First-principles data

AlCa2F7 (Pnma, no. 62); a calculation of Ce³⁺'s light (PBEsol ΔSCF and a learned potential's force constants); bandwidth of each component of the Ce³⁺ emission doublet at 300 K: 142 meV